First-principles data

## CoNiCu (I4mm)
PBEsol results
second-order elastic constant C12: 83.88 GPa
second-order elastic constant C13: 168.5 GPa
second-order elastic constant C33: 269.8 GPa
second-order elastic constant C44: 130.9 GPa
maximum site-projected spin moment: 1.628 μB
Poisson's ratio (Voigt–Reuss–Hill average): 0.303

## Ni (Fm-3m)
LAK results
second-order elastic constant C12: 156.8 GPa
second-order elastic constant C44: 143.8 GPa
maximum site-projected spin moment: 0.829 μB
Poisson's ratio (Voigt–Reuss–Hill average): 0.275
polycrystalline longitudinal sound velocity: 6.299 km/s
v_t (polycrystal): 3.509 km/s
lab value: C12 = 153 GPa (fcc, 300 K), C44 = 122 GPa (fcc, single crystal), ordered moment = 0.6 μB (for Ni, reduced to saturation at 0 K), Poisson's ratio = 0.31 (fcc), longitudinal speed of sound = 6.04 km/s (polycrystal, 295 K), transverse speed of sound = 3 km/s (isotropic)

## cubic CoW₂Si (F-43m)
PBE results
second-order elastic constant C12: 218.0 GPa
second-order elastic constant C44: 72.96 GPa
maximum site-projected spin moment: 0.846 μB
Poisson's ratio (Voigt–Reuss–Hill average): 0.393
polycrystalline longitudinal sound velocity: 4.843 km/s
v_t (polycrystal): 2.033 km/s

## cubic Co (Fm-3m)
r2SCAN results
second-order elastic constant C12: 173.9 GPa
second-order elastic constant C44: 163.1 GPa
maximum site-projected spin moment: 1.875 μB
Poisson's ratio (Voigt–Reuss–Hill average): 0.285
polycrystalline longitudinal sound velocity: 6.226 km/s
v_t (polycrystal): 3.411 km/s
lab value: C12 = 160 GPa (298 K), C44 = 92 GPa (298 K), Poisson's ratio = 0.337 (β (fcc), 298 K); Co (P63/mmc): longitudinal speed of sound = 5.732 km/s, transverse speed of sound = 3.1 km/s (293 K); Co (cubic close-packed (fcc), nanocrystalline, Fm-3m): ordered moment = 1.8 μB (film, 21.6 nm, for Co, 300 K, SQUID magnetometry)

## B2 RhFe (Pm-3m)
PBE results
second-order elastic constant C12: 167.2 GPa
second-order elastic constant C44: 107.8 GPa
maximum site-projected spin moment: 3.171 μB
Poisson's ratio (Voigt–Reuss–Hill average): 0.328
polycrystalline longitudinal sound velocity: 5.574 km/s
v_t (polycrystal): 2.821 km/s
lab value: ordered moment = 3.3 μB (for Fe, neutron diffraction)

## ferrite (Fe)
PBE results
second-order elastic constant C12: 149.1 GPa
second-order elastic constant C44: 102.5 GPa
maximum site-projected spin moment: 2.232 μB
Poisson's ratio (Voigt–Reuss–Hill average): 0.308
polycrystalline longitudinal sound velocity: 6.128 km/s
v_t (polycrystal): 3.230 km/s
lab value: C12 = 141 GPa (α, single crystal), C44 = 117 GPa (298 K, ambient conditions), ordered moment = 2.18 μB (for Fe, net of 3d and 4s parts, neutron diffraction), Poisson's ratio = 0.29 (Armco iron), longitudinal speed of sound = 5.85 km/s (polycrystal, 293 K), transverse speed of sound = 3.2 km/s (isotropic average)

## CoCu (P-6m2)
PBEsol results
second-order elastic constant C12: 173.0 GPa
second-order elastic constant C13: 103.2 GPa
second-order elastic constant C33: 330.3 GPa
second-order elastic constant C44: 54.51 GPa
maximum site-projected spin moment: 1.587 μB
Poisson's ratio (Voigt–Reuss–Hill average): 0.332

## cubic Co₃Ta (Pm-3m), at the lattice parameters of TaRu₃
PBE results
second-order elastic constant C12: 64.22 GPa
second-order elastic constant C44: 80.01 GPa
maximum site-projected spin moment: 0.840 μB
Poisson's ratio (Voigt–Reuss–Hill average): 0.239
polycrystalline longitudinal sound velocity: 3.885 km/s
v_t (polycrystal): 2.274 km/s

## cubic AuTi (Pm-3m), at the lattice parameters of TiZn
r2SCAN results
second-order elastic constant C12: 255.7 GPa
second-order elastic constant C44: 117.7 GPa
maximum site-projected spin moment: 0.773 μB
Poisson's ratio (Voigt–Reuss–Hill average): 0.420
lab value: unstrained AuTi (orthorhombic Pmma): ordered moment = 0.15 μB (for Ti, neutron diffraction)

## 3R-InCuO₂
r2SCAN results
remark: doubtful
second-order elastic constant C12: 81.10 GPa

## rock-salt CrN (Fm-3m)
PBE results
remark: not the ground state
second-order elastic constant C12: 113.5 GPa
second-order elastic constant C44: 88.09 GPa
maximum site-projected spin moment: 2.138 μB
Poisson's ratio (Voigt–Reuss–Hill average): 0.280
polycrystalline longitudinal sound velocity: 7.371 km/s
v_t (polycrystal): 4.073 km/s
lab value: ordered moment = 2.4 μB (for Cr, in the orthorhombic phase below the Néel point, by neutron diffraction); CrN (Fm-3m): Poisson's ratio = 0.22 (film)

## B2 TiCo (Pm-3m)
r2SCAN results
second-order elastic constant C12: 102.4 GPa
second-order elastic constant C44: 89.23 GPa
maximum site-projected spin moment: 1.378 μB
Poisson's ratio (Voigt–Reuss–Hill average): 0.267
polycrystalline longitudinal sound velocity: 6.467 km/s
v_t (polycrystal): 3.644 km/s
lab value: C12 = 129 GPa (rectangular parallelepiped resonance), C44 = 68 GPa (rectangular parallelepiped resonance)

## cubic RhMn (Pm-3m)
PBEsol results
second-order elastic constant C12: 163.0 GPa
second-order elastic constant C44: 122.4 GPa
maximum site-projected spin moment: 3.361 μB
lab value: RhMn (tetragonal CuAu (L1_0) type, P4/mmm): ordered moment = 2.3 μB (for Mn, 77 K, neutron diffraction)

## cubic Co₃Ru (Pm-3m)
PBE results
second-order elastic constant C12: 162.3 GPa
second-order elastic constant C44: 167.2 GPa
maximum site-projected spin moment: 1.030 μB
Poisson's ratio (Voigt–Reuss–Hill average): 0.261
polycrystalline longitudinal sound velocity: 6.056 km/s
v_t (polycrystal): 3.443 km/s

## cubic VFeRu₂ (Fm-3m), at the lattice parameters of Ru₂FeSn
PBEsol results
second-order elastic constant C12: 98.27 GPa
second-order elastic constant C44: 83.55 GPa
maximum site-projected spin moment: 3.191 μB
Poisson's ratio (Voigt–Reuss–Hill average): 0.272
polycrystalline longitudinal sound velocity: 5.350 km/s
v_t (polycrystal): 2.996 km/s

## half-Heusler NiHfSi
PBE results
remark: doubtful
second-order elastic constant C12: 97.24 GPa

## cubic SnFe₃ (Pm-3m)
PBEsol results
second-order elastic constant C12: 145.5 GPa
second-order elastic constant C44: 108.2 GPa
maximum site-projected spin moment: 2.185 μB
Poisson's ratio (Voigt–Reuss–Hill average): 0.317
polycrystalline longitudinal sound velocity: 5.431 km/s
v_t (polycrystal): 2.812 km/s
lab value: SnFe3 (P63/mmc): ordered moment = 2.2 μB (for Fe, saturation magnetisation)

## Heusler InAu₂Tm (Fm-3m)
PBEsol results
second-order elastic constant C12: 83.01 GPa
second-order elastic constant C44: 31.58 GPa
maximum site-projected spin moment: 1.371 μB
Poisson's ratio (Voigt–Reuss–Hill average): 0.388
polycrystalline longitudinal sound velocity: 2.967 km/s
v_t (polycrystal): 1.271 km/s

## isoferroplatinum (FePt₃)
PBE results
remark: not the ground state
second-order elastic constant C12: 183.8 GPa
second-order elastic constant C44: 105.5 GPa
maximum site-projected spin moment: 3.215 μB
direction-averaged Drude plasma frequency: 5.691 eV
ρ_0λ averaged over transport directions: 8.053 10⁻¹⁶ Ω m²
Poisson's ratio (Voigt–Reuss–Hill average): 0.330
lab value: ordered moment = 3.3 μB (Cu3Au type, for Fe, 0 K, saturation moment)